Computed values

monoclinic silicon pyrophosphate in P21/c
functional: r2SCAN+rVV10
ΔHf: -2.56 eV/atom

LiNb2O5 in Cmcm
functional: r2SCANh
ΔHf: -2.76 eV/atom

Cu2HgGeTe2Se2 in C2
functional: r2SCAN meta-GGA
ΔHf: -0.21 eV/atom

Sc2AlB2 in Cmmm
functional: r2SCAN meta-GGA
ΔHf: -0.69 eV/atom

YTiNbO6 in P21/c
functional: r2SCAN meta-GGA
ΔHf: -3.41 eV/atom

MgPtF6 in Fm-3m
functional: r2SCAN meta-GGA
ΔHf: -2.38 eV/atom

Nd2GaSe in Cmcm
functional: r2SCAN+rVV10
ΔHf: -1.46 eV/atom

Sr2GeSe2S2 in Ama2
functional: r2SCAN+rVV10
ΔHf: -1.60 eV/atom

SnAsTe3 in R3m
functional: optB86b-vdW
ΔHf: -0.10 eV/atom

Y3RhSi3 in C2/m
functional: r2SCAN meta-GGA
ΔHf: -1.00 eV/atom

spinel zinc indate
functional: r2SCANh
ΔHf: -1.77 eV/atom

sodium manganese silicate (Na2MnSiO4) in Pc
functional: r2SCAN meta-GGA
ΔHf: -2.40 eV/atom

La3Si2O in C2/c
functional: r2SCAN meta-GGA
ΔHf: -1.50 eV/atom

Ag2Cu2TiS4 in I-42m
functional: r2SCAN+rVV10
ΔHf: -0.59 eV/atom

Cs3Au3As2 in R-3m
functional: r2SCAN+rVV10
ΔHf: -0.59 eV/atom

MgMoN2 in P63/mmc
functional: r2SCAN+rVV10
ΔHf: -1.13 eV/atom

Mn3Cu13 in Im-3m
functional: r2SCAN meta-GGA
ΔHf: 0.01 eV/atom

K4MgCl6 in Im-3m
functional: r2SCAN+rVV10
ΔHf: -2.23 eV/atom

MnFe4 in Fmmm
functional: r2SCAN meta-GGA
ΔHf: 0.09 eV/atom

thorium digermanide (ThGe2) in Cmcm
functional: r2SCAN meta-GGA
ΔHf: -0.65 eV/atom

Zn3ScMo2O8 in P-1
functional: r2SCAN+U
ΔHf: -2.18 eV/atom

beta-Nb2N in P-31m
functional: r2SCAN meta-GGA
ΔHf: -1.05 eV/atom
measured: formation enthalpy -255.6 kJ/mol (298.15 K, combustion bomb calorimetry)

potassium ditungstate (K2W2O7) in P21/c
functional: r2SCAN meta-GGA
ΔHf: -2.40 eV/atom

SbS2 in P21
functional: r2SCAN+rVV10
ΔHf: -0.24 eV/atom

LiSmMo2O8 in P1
functional: HSE06 hybrid DFT
ΔHf: -2.42 eV/atom

Tl5Bi in C2/m
functional: r2SCAN+rVV10
ΔHf: -0.02 eV/atom

CdSbP in C2
functional: r2SCAN+rVV10
ΔHf: -0.05 eV/atom

Sb2TeCl in R-3m
functional: r2SCAN+rVV10
ΔHf: -0.39 eV/atom

Mn4FeGe in Cmmm
functional: r2SCAN meta-GGA
ΔHf: -0.08 eV/atom

ScRhO3 in Pnma
functional: r2SCAN meta-GGA
ΔHf: -2.35 eV/atom

AgCd2AlSe4 in I-42m
functional: r2SCAN meta-GGA
ΔHf: -0.75 eV/atom

HgBiAs in P3m1
functional: r2SCAN+rVV10
ΔHf: 0.05 eV/atom